Al8Cu3Rh in C2, no. 5, (001) plane strained biaxially by -2.4% / DFT (LDA) / N(E) within ~0.4 eV of EF: 0.339 states/eV per atom / strain-induced change in total energy: 6.877 meV/atom / average in-plane stress (tensile positive): -3.427 GPa
orthorhombic ZnSiN2 in Pna21 / HSE06@PBE / calculated band-gap energy: 4.9 eV
AlScO3 in R32, no. 155, (10-10) plane strained biaxially by -0.75% / DFT-HSE06 (remark: doubtful: the step to a band edge, which was taken from another method's bands, may not hold here) / calculated direct band gap: 6.354 eV
TiSnBa2O6 in P4/mmm, no. 123, applied [100]–[001] shear of +3% / DFT-PBE / calculated direct band gap: 2.562 eV
ferroelectric TaLiO3, (0001) plane strained biaxially by +2.25% / r2SCAN0 / calculated band-gap energy: 6.3 eV; vs experiment: unstrained TaLiO3 (R3c): band gap 4.8 eV (powder, UV-vis diffuse reflectance)
SnCd2SiN4 in Pc, no. 7 / DFT-PBE / average electron effective mass: 0.13 m₀
In3GaSe2S2 in P3m1 / PBE+D3(BJ) / reciprocal of the direction-averaged inverse hole effective mass: 0.178 m₀ / G_VRH: 15.78 GPa / polycrystalline Young's modulus (Hill): 39.99 GPa / elastic stiffness c11: 71.80 GPa / elastic stiffness c12: 23.50 GPa
HgCdSeTe in Pmm2, no. 25, (001) plane strained biaxially by -1% / r2SCAN+rVV10 (remark: doubtful: the gap is so narrow that the bands may be crossed or inverted) / calculated direct band gap: 0.053 eV
WLuAs3 in R-3c, no. 167 / PET-MAD-S 1.6 (machine-learned potential) / min. optical phonon freq. at Γ (imag. as negative): -60.96 1/cm
MgB2ZrO6 in R-3, no. 148, (0001) plane strained biaxially by -1.5% / DFT-PBEsol / reciprocal of the direction-averaged inverse hole effective mass: 2.286 m₀ / strain-induced change in total energy: 4.989 meV/atom / average in-plane stress (tensile positive): -5.157 GPa
HfSiC2 in P63mc, no. 186, (10-10) plane strained biaxially by +1% / DFT-PBEsol (remark: without LO-TO splitting) / maximum zone-center phonon frequency (no LO-TO splitting): 825 1/cm
RuIr in R-3m, +2.4% shear strain between [0001] and [1-100] / CHGNet 0.3.0 (machine-learned potential) / strain-induced change in total energy: 1.601 meV/atom / shear stress σs: 1.452 GPa
CdSc2S4 in Aem2 / DFT (LDA) / enthalpy of formation: -1.4 eV per atom
LuH2Cl in P6/mmm / DFT-PBEsol (remark: without LO-TO splitting) / maximum zone-center phonon frequency (no LO-TO splitting): 1429 1/cm
Cu3Ir in Cmmm, no. 65 / MS2 / calculated band-gap energy: 0.0 eV
Mg3ZrSn2O9 in P-3m1 / DFT-PBE / reciprocal of the direction-averaged inverse hole effective mass: 1.780 m₀
GaBP2 in P3m1, -1% uniaxial strain along [0001] / PET-MAD-S 1.6 (machine-learned potential) / atomic volume: 16 Å^3/atom
ZrCe2O6 in P-3m1, no. 164, (0001) plane strained biaxially by +0.8% / CHGNet 0.3.0+D3(BJ) (machine-learned potential) / strain-induced change in total energy: 1.364 meV/atom / average in-plane stress (tensile positive): 1.996 GPa
ReWSe2Te2 in P-6m2, no. 187 / DFT-r2SCAN / calculated band-gap energy: 0.0 eV
YScN2 in P3m1, no. 156 / DFT-PBEsol / enthalpy of formation: -1.8 eV per atom
TlSe-type InTlTe2 / HSE06@PBE / calculated direct band gap: 1.100 eV
ZrO2 in P42/nmc / DFT-PBE / calculated band-gap energy: 4.0 eV; vs experiment: band gap 5.8 eV (tetragonal)
Ge2SiN4 in Cc, no. 9 / DFT-PBE / atomic volume: 11 Å^3/atom
SnSiO4 in Pc, no. 7, (001) plane strained biaxially by +3% / DFT-r2SCAN / strain-induced change in total energy: 2.010 meV/atom / average in-plane stress (tensile positive): 0.896 GPa
Ba3Ti2SnO9 in Cmmm, +0.75% biaxial strain in the (010) plane / rigid-ion Morse (force field) / atomic volume: 13 Å^3/atom
KLaRu2O6 in I-42m, -0.75% biaxial strain in the (001) plane / DFT-r2SCAN / a: 5.474 Å / unit-cell parameter c: 8.026 Å / mass density: 6.576 g/cm3 / average nearest-neighbor distance: 2.094 Å / minimum first-shell distance around Ru: 1.974 Å / distance from Ru to its farthest first-shell neighbor: 2.006 Å
BP in P63/mmc, no. 194 / GFN1-xTB (tight binding) / elastic stiffness c33: 23.46 GPa / elastic stiffness c44: 2.50 GPa / Voigt-Reuss-Hill Poisson ratio ν_VRH: 0.282; vs experiment: BP (F-43m): Poisson's ratio 0.19
Bi2ZnCdK2 in P-6m2, no. 187 / DFT-PBEsol / atomic volume: 35 Å^3/atom
TaScLi2 in Pmm2, no. 25 / SevenNet-l3i5 (machine-learned potential) / enthalpy of formation: 0.4 eV per atom
V2O3 in R-3m, no. 166, (0001) plane strained biaxially by -1.6% / DFT-PBEsol / strain component in the direction normal to (0001): 4.399 %
MgZnO2 in P3m1 / DFT-PBE / G_VRH: 44.42 GPa / polycrystalline Young's modulus (Hill): 118.9 GPa / relative energy E_rel (reference: Cm structure): 1.44 meV/atom / vt (polycrystal): 3.286 km s⁻¹ / Debye temperature ΘD from the average sound velocity: 476.0 K
Sb2Te3, atomically thin sheet / DFT-PBE / ionization potential (IP): 5.0 eV